{"formula": "Mn2SiO4", "sg": "Pnma", "xc": "r2SCAN0", "lattice parameter a [Å]": 10.528, "cell length b [Å]": 6.236, "unit-cell edge length c [Å]": 4.874, "experiment": "a = 10.601 Å (polycrystal, X-ray diffraction, on the paper's own axes)"}